K4RuN6O12 (R-3): calculated and measured properties

Lattice constant a
- calculated, r2SCAN: 7.411 Å
- lab: 7.567 Å (diffraction)

Volume
- calculated, r2SCAN: 15.36 Å³/atom
- lab: 15.96 Å³/atom (diffraction)

Lattice constant c
- calculated, r2SCAN: 22.3 Å
- lab: 22.206 Å (diffraction)